DFT results

V2SiAs2S2 [#187] | r²SCAN | calculated bandgap: 0.00 eV
Ti3FeTe6 [#148] | HSE | calculated bandgap: 0.00 eV
tetragonal SrZrO3, at 3 GPa | HSE | calculated bandgap: 5.31 eV
BiNS2Cl6 [#71] | HSE06+D3 | calculated bandgap: 1.71 eV
C8H4N2S2 [#14] | HSE06+D3(BJ) | calculated bandgap: 3.77 eV
B7NP6 [#119] | HSE | calculated bandgap: 1.35 eV
2H-MoTe2, +2.25% shear strain between [1-100] and [0001] | r²SCAN+rVV10 | calculated bandgap: 0.87 eV; vs expt.: unstrained MoTe2 (2H, P63/mmc): band gap = 0.88 eV (300 K, infrared measurement at ambient conditions)
ZnHgSSe [#156], -4.5% biaxial strain in the (10-10) plane, other dimensions held | GW (G₀W₀@r²SCAN) | calculated bandgap: 1.42 eV
Mg2C3 [Pnnm], -1% biaxial strain in the (001) plane | HSE | calculated bandgap: 2.57 eV
CoAu2Ni3Si6 [#99] | TPSS | calculated bandgap: 0.00 eV
Ge3PO4F3 [P1] | GW (G₀W₀@HSE06) | calculated bandgap: 6.91 eV
Cd2Sn2AsSb3 [C2], -2.25% biaxial strain in the (100) plane | SG4 | calculated bandgap: 0.00 eV
Ga2AlAs3 [#119] | MS2 | calculated bandgap: 1.37 eV
C20H14N2O2 [P-1] | HISS | calculated bandgap: 2.85 eV
KInTe [#63] | optB88-vdW | calculated bandgap: 0.00 eV
rock-salt YN [#225], +1.12% shear strain between [001] and [110] | mTASK | calculated bandgap: 1.21 eV; vs expt.: unstrained YN (Fm-3m): band gap = 1.5 eV